Calculated properties

Q: What does SevenNet-l3i5 (machine-learned potential) give for rhombohedral NaKNb2O6 in #146?
A: The C44 is 11.43 GPa, the Voigt-Reuss-Hill Poisson ratio ν_VRH is 0.402, the isotropic aggregate VP is 5.635 km s⁻¹, the vt (polycrystal) is 2.277 km s⁻¹ and the Debye temperature from elastic wave velocities is 323.5 K.
Measurements on NaKNb2O6 (alloy, Amm2) find a Debye temperature of 513.1 K (from elastic constants, ultrasonic interferometry at 2.7-10.8 GPa).

Q: What does GGA-PBEsol give for orthorhombic BaSrNbPbO6 in #47?
A: The calculated E_gap is 0.00 eV.

Task: estimate the PBE+D3(BJ) result for nevskite (BiSe) (biaxially strained by -3% in the (0001) plane).
Answer: mean atomic volume 28.4 Å³ per atom
In experiments on unstrained BiSe (Fm-3m), the volume is 26.87 Å³/atom (diffraction).

Task: estimate the optB86b-vdW result for rhombohedral PdNiSi4 in #166.
Answer: electronic DOS in a window of about ±0.2 eV centered on the Fermi energy 0.336 states/eV per atom

Q: What does GGA-PBEsol give for rhombohedral TaNbC2 in #166 (-2.25% strain along [1-100], no Poisson relaxation)?
A: The electronic DOS in a window of about ±0.2 eV centered on the Fermi energy is 0.327 states/eV per atom, the average Fermi velocity is 7.665 10⁵ m/s, the total energy per atom referenced to zero strain is 11.34 meV atom⁻¹ and the σ_uniaxial (tensile > 0) is -14.87 GPa.

Q: What does PW91 give for rhombohedral Sn4S7Se in #160 (biaxially strained by +2.4% in the (0001) plane)?
A: The electron band mass is 0.36 m_e.

Q: What does PW91 give for InLiO in P-42m?
A: The electronic DOS in a window of about ±0.4 eV centered on the Fermi energy is 0.303 states/eV per atom.

Q: What does HSE06@PBE give for tetragonal SrSnHf2O6 in #123 (pressurized to 4 GPa)?
A: The calculated E_gap is 4.16 eV.

Q: What does GGA-PBEsol give for orthorhombic TaRu2IrO8 in #44 (pressurized to 10 GPa)?
A: The mean atomic volume is 10.4 Å³ per atom.

Task: estimate the r2SCAN meta-GGA result for orthorhombic TiTaNbMo3 in #35.
Answer: mean atomic volume 16.4 Å³ per atom

Q: What does GGA-PBE give for monoclinic InGaAl2O6 in #8 (-2% uniaxial strain parallel to [100]) (remark: doubtful)?
A: The hole effective mass mh* harmonically averaged over directions is 0.901 m_e.

Task: estimate the GGA-PBE result for rhombohedral CaCuFe4O8 in #160.
Answer: magnetization M 0.37 Bohr magnetons per atom

Task: estimate the DFT-LDA result for a 2D form of NbWS4.
Answer: workfunction 6.20 eV

Task: estimate the GGA-PBE result for hexagonal Ta3SnS6 in #193 (biaxially strained by -1% in the (0001) plane).
Answer: a-axis length 5.748 Å, unit cell dimension c 14.78 Å, crystal density 6.706 g/cc, mean distance to the closest neighbouring atom 2.515 Å, shortest Ta nearest-neighbour distance 2.474 Å and longest Ta–X distance (X = first-shell neighbor) 2.490 Å

Task: estimate the GGA-PBEsol result for CuAu-I ordered GaInAs2 in #115 (biaxially strained by -0.5% in the (001) plane).
Answer: lowest optical phonon frequency at Γ (imaginary shown as negative) 57.18 cm-1

Q: What does DFT-LDA give for SnGe4Te5 in Cm (+1.2% uniaxial strain along [100])?
A: The total energy per atom referenced to zero strain is 0.607 meV atom⁻¹ and the σ_uniaxial (tensile > 0) is 0.581 GPa.

Task: estimate the r2SCAN meta-GGA result for monoclinic HgCd5Te6 in #8.
Answer: ΔEf -0.50 eV atom⁻¹

Task: estimate the r2SCAN+D3(BJ) result for tetragonal Ba2CdTeS6 in #87 (pressurized to 4.5 GPa) (remark: doubtful: it relaxed to a cell whose proportions differ from the given one's by over 8%).
Answer: calculated E_gap 0.22 eV

Q: What does revPBE give for rhombohedral ZrSi3O8 in #160 (pressurized to 2 GPa)?
A: The calculated minimum direct energy gap is 4.665 eV.

Task: estimate the GGA-PBE result for monoclinic GePb2O6 in #5.
Answer: electron band mass 0.20 m_e

Q: What does MACE-MPA-0 (machine-learned potential) give for cubic perovskite CaNbO3 in #221?
A: The ΔEf is -2.80 eV atom⁻¹.

Q: What does SevenNet-0 (machine-learned potential) give for orthorhombic TiV3O8 in #25?
A: The Γ-point frequency of the computational cell's topmost phonon branch is 680.4 cm-1 and the total energy with respect to the Immm-ordered phase is -1.512 meV atom⁻¹.

Q: What does GGA-PBE give for rhombohedral SrCaSTe in #160 (-2% uniaxial strain parallel to [0001])?
A: The calculated E_gap is 1.64 eV.

Task: estimate the r2SCAN meta-GGA result for orthorhombic Ta2WMo3 in #38 (+6.75% [001]/[100] shear strain).
Answer: mean distance to the closest neighbouring atom 2.637 Å, shortest Ta nearest-neighbour distance 2.686 Å and longest Ta–X distance (X = first-shell neighbor) 2.875 Å

Task: estimate the GGA-PBE result for LiAlSn2O6 in Pmm2.
Answer: mean atomic volume 12.6 Å³ per atom

Q: What does GGA-PBEsol give for cubic Ti3GaN4 in #221 (remark: doubtful: it includes the strain energy of another functional's geometry)?
A: The ΔEf is -1.60 eV atom⁻¹.

Q: What does GGA-PBEsol give for In2GaAlO6 in Cm (-3.6% biaxial strain in the (100) plane) (remark: doubtful)?
A: The hole effective mass mh* harmonically averaged over directions is 1.540 m_e.

Q: What does r2SCAN meta-GGA give for monoclinic CaZrAl8 in #12 (in the unit cell of BaZrAl8)?
A: The mean distance to the closest neighbouring atom is 2.704 Å and the mean bond length between the Ca site and its 20 nearest neighbours is 3.617 Å.

Task: estimate the GGA-PBEsol result for wurtzite-derived Zn3WN4 (-3.6% (100) biaxial strain, out-of-plane dimension fixed).
Answer: mean distance to the closest neighbouring atom 1.896 Å, shortest W nearest-neighbour distance 1.847 Å and longest W–X distance (X = first-shell neighbor) 1.867 Å

Q: What does GGA-PBE give for tetragonal PbSrSn2O6 in #121?
A: The calculated minimum direct energy gap is 1.742 eV.

Q: What does GGA-PBE give for hexagonal TlIn2 in #191 (remark: doubtful: differences from other cells or methods may come from unequal k-meshes, smearings or other settings; without LO-TO splitting)?
A: The ω_max(Γ) is 100 cm-1.

Q: What does GGA-PBE give for orthorhombic Ge2BiSb3Te8 in #21 (remark: doubtful: it includes the strain energy of another functional's geometry)?
A: The ΔEf is -0.01 eV atom⁻¹.